Computed values

When beta-indium monoselenide is calculated with r²SCAN+D3(BJ)-ATM, the volume is 29.9 Å³ per atom.

When trigonal ZrTi2N3 in P-3m1, trigonal is calculated with DFT-PBE, the volume is 10.5 Å³ per atom.

We ran DFT-PBE on rhombohedral HgB2TiO6 in R-3, rhombohedral and found that its volume is 10.9 Å³ per atom.

In experiments on unstrained CoSbS (Pmn21), the volume is 17.15 Å³/atom (diffraction). We ran PET-OMat-S (machine-learned potential) on costibite (cobalt antimony sulfide) (-1% (100) biaxial strain) and found that its volume is 17.0 Å³ per atom.

When tetragonal WTeO6 in P4mm, tetragonal is calculated with DFT-PBEsol, the volume is 13.7 Å³ per atom.

We ran DFT-PBEsol on monoclinic CoPdSi2 in P21, monoclinic (-3% (001) biaxial strain) and found that its volume is 12.0 Å³ per atom.

When monoclinic CTe3O in Cm, monoclinic is calculated with rev-vdW-DF2, the volume is 22.3 Å³ per atom.

When InGaSSe in P-6m2 (-0.75% biaxial strain in the (0001) plane) is calculated with PET-OMAD-S+D3(BJ) (machine-learned potential), the volume is 23.4 Å³ per atom.

We ran PET-MAD-S 1.6 (machine-learned potential) on tetragonal HfNbO4 in P-4m2, tetragonal (+1% (001) biaxial strain) and found that its volume is 10.9 Å³ per atom.

We ran PBEsol+U on orthorhombic ZnCoF4 in Cmmm, orthorhombic and found that its volume is 11.2 Å³ per atom.

When orthorhombic ZrTiO4 (zirconium titanate) in Pmn21, orthorhombic (-1.6% (010) biaxial strain) is calculated with rigid-ion Morse (force field), the volume is 19.0 Å³ per atom.

We ran DFT-r2SCAN on PbCdSSe in Pmm2 and found that its volume is 32.1 Å³ per atom.